DFT results

crystal; symmetry; case; method; volume [Å³/atom]; experiment
PbAl₂ZrO₆; P4/mmm, No. 123; -; SevenNet-0+D3(BJ) (machine-learned potential); 10.3; -
BaTe₂ (barium ditelluride); I4/mcm, No. 140; +2% equibiaxial strain in (001); r2SCAN meta-GGA; 40.5; -
Ho2SmLa2Co15; P4/mmm; -; DFT (PBE); 15.9; -
ferberite (FeWO4); P2/c; +2% uniaxial strain along [001]; DFT (PBEsol); 10.9; unstrained FeWO4 (P2/c): volume = 11.66 Å³/atom (diffraction)
NaAu₃S₂; C2/m, No. 12; at 6 GPa; DFT (PBE); 20.2; -
NaBiS₂ (sodium bismuth sulfide); R-3m, No. 166; +0.8% equibiaxial strain in (0001); DFT (PBEsol); 23.6; -
tellurium-I; -; -; DFT (PBE); 34.7; volume = 33.77 Å³/atom (diffraction)
h-boron nitride; -; -1.5% equibiaxial strain in (0001); rev-vdW-DF2; 8.6; unstrained BN (P63/mmc): volume = 9.04 Å³/atom (diffraction)
ordered Sn₀.₂₅Ge₀.₇₅Se; Cmmm, No. 65; -; PET-OMat-S (machine-learned potential); 24.0; -
PbSi2Ge3; Cm; -; DFT (PBEsol); 24.3; -
HfTa₂Si₆; C222, No. 21; +0.8% equibiaxial strain in (010); DFT (PBE); 15.3; -
4H-germanium; -; +2.25% equibiaxial strain in (10-10); Tersoff (force field); 23.4; unstrained Ge (Fd-3m): volume = 22.63 Å³/atom (298 K, diffraction)
cubic strontium titanate; -; -; PET-OMAD-S+D3(BJ) (machine-learned potential); 11.5; volume = 11.91 Å³/atom (diffraction)
spinel manganese ferrite; -; -; CHGNet 0.3.0 (machine-learned potential); 11.7; volume = 10.96 Å³/atom (diffraction)
Cu2GaAlSe4; I-4; -1.5% uniaxial strain along [100]; PET-OMAD-S (machine-learned potential); 21.3; -
Zn₃SeTe₂; P3m1, No. 156; +1% equibiaxial strain in (0001); SevenNet-0 (machine-learned potential); 27.9; -